DFT-HSE06 predicts that AgHg<sub>2</sub>LuSe<sub>2</sub>S<sub>2</sub> (space group Cm, monoclinic) has a theoretical lowest direct bandgap of 0.898 eV and a directionally averaged hole effective mass (harmonic mean) of 0.874 m_0.

DFT-r2SCAN predicts that Zr<sub>3</sub>TiAg<sub>4</sub>In<sub>4</sub> (space group P-43m, cubic) has a formation energy from the elements of -0.09 eV atom⁻¹.

DFT-PBEsol gives ZrTiNi<sub>2</sub>Ge<sub>4</sub> (space group P4mm, tetragonal) an elastic constant C<sub>33</sub> of 194.4 GPa, an elastic constant C<sub>44</sub> of 95.27 GPa, a Poisson's ratio (Hill) of 0.262, a polycrystalline longitudinal sound velocity of 5.586 km/s, a shear sound speed (polycrystalline) of 3.172 km/s and a Debye temperature from elastic constants of 425.9 K.

HSE06+D3 gives LaHBrI (space group R3m) (at 1 GPa) a theoretical lowest direct bandgap of 4.422 eV.

DFT-r2SCAN gives TiPd (space group P4/nmm, tetragonal) (using the TiAg cell parameters) a density of electronic states g(E) within roughly 0.2 eV on either side of the Fermi level of 0.911 states/eV per atom, an avg. Fermi velocity v<sub>F</sub> of 2.834 10⁵ m/s, a direction-averaged ω<sub>p</sub> of 4.163 eV, a ħω_p,ab of 4.439 eV, a c-axis Drude plasma frequency of 3.550 eV and a mean ρ<sub>0</sub> × λ over crystal directions of 11.77 10⁻¹⁶ Ω m².

DFT-r2SCAN gives CsNaZn<sub>2</sub>P<sub>2</sub> (space group P4mm, tetragonal) an average volume per atom of 24.5 Å³/atom.

PET-OMAD-S (machine-learned potential) gives Al<sub>4</sub>P<sub>3</sub>Sb (space group Amm2, orthorhombic) (-2.4% uniaxial deformation along [100]) an average lattice thermal conductivity at room temperature of 26.32 W/mK and a lattice thermal conductivity (κ<sub>xx</sub> + κ<sub>yy</sub> + κ<sub>zz</sub>)/3 at room temperature with one isotope per element of 26.61 W/mK.

r2SCAN+rVV10 gives r-boron nitride an average volume per atom of 8.7 Å³/atom. As measured, BN (F-43m) has a volume of 5.91 Å³/atom (diffraction).

DFT-r2SCAN gives Sc2AlN3 (space group C2/m) an average volume per atom of 10.4 Å³/atom.

DFT-r2SCAN gives Sn<sub>3</sub>PbSi<sub>2</sub> (space group Imm2, orthorhombic) a lowest zone-centre optic mode frequency (negative when imaginary) of 34.49 1/cm.

MACE-MPA-0 (machine-learned potential) gives Na<sub>2</sub>ScPS<sub>4</sub> (space group P2/m, monoclinic) a formation energy from the elements of -1.04 eV atom⁻¹.

DFT-r2SCAN gives CdBeSe<sub>2</sub> (space group I-42d, tetragonal) a D<sub>calc</sub> of 5.218 g/cm³, a mean NN distance of 2.353 angstrom, a lattice parameter a of 5.735 angstrom, a cell parameter along the c axis of 10.81 angstrom and a mean distance d<sub>avg</sub> of the 4 nearest atoms from the Cd site of 2.650 angstrom.